First-principles data

formula; space group; case; expt.; functional; remark; result
monoclinic Cd3 S1 Se2 Te2 Zn2; Cm; -; -; GGA-PBE; -; atomic volume 28.6 Å³/atom
tetragonal WO3; P4/nmm; neutral hydrogen interstitial defect, 32-site supercell; -; GGA-PBE; -; maximum host-atom displacement Δr_max 0.007 Å
pyrite-type PtSb2(111) surface; Pa-3; 7.5 Å thick film; -; GGA-PBE; doubtful: it includes the strain energy of another functional's geometry; surface energy 1.13 J/m2
CdZn2In2O6; R3m; -; -; MACE-MPA-0+D3(BJ) (machine-learned potential); -; formation energy per atom -1.54 eV per atom
IrO2; P42/mnm; (001) surface, 4.7 Å film; -; GGA-PBE; -; density of states within about 0.2 eV of the Fermi energy 1.047 states/eV per atom
cubic Al2 Co1 Ir1(110) surface; Fm-3m; 8.3 Å thick film; -; RPBE; doubtful: it includes the strain energy of another functional's geometry; surface energy 1.77 J/m2
MoTe2; -; Sb substituting for Te in a sheet, 1 in 24; -; r²SCAN+rVV10; -; substitution energy 1.35 eV
Cu2SnS3; Cc; (010) surface, 11.4 Å film; Cu2SnS3 (Cc): ionisation energy 5.18 eV (powder, photoemission yield spectroscopy); HSE; -; ionization energy 5.62 eV
PdSeS; P21/c; (010) surface, 8.5 Å film; bulk PdSeS (PdS2 type): band gap 0.65 eV; HSE; -; calculated Eg 0.60 eV
LiMnAs; P4/nmm; (100) surface, 9.6 Å film; -; GGA-PBEsol; not the ground state; surface energy 0.87 J/m2
orthorhombic Sb2 Se3; Pnma; -; a = 11.77, b = 3.962, c = 11.62 Å (diffraction, on the paper's own axes), density 5.81 g/cm³ (300 K); PBE+D3(BJ); -; "a-axis length 11.70 Å; b 3.989 Å; lattice parameter c 11.34 Å; crystal density 6.032 g/cm^3; mean NN distance 2.687 Å; average spacing between adjacent layers 5.848 Å"
Zr2InC MAX phase; P63/mmc; Zn substituting for In, 1 in 8; -; GGA-PBEsol; -; substitution energy 1.04 eV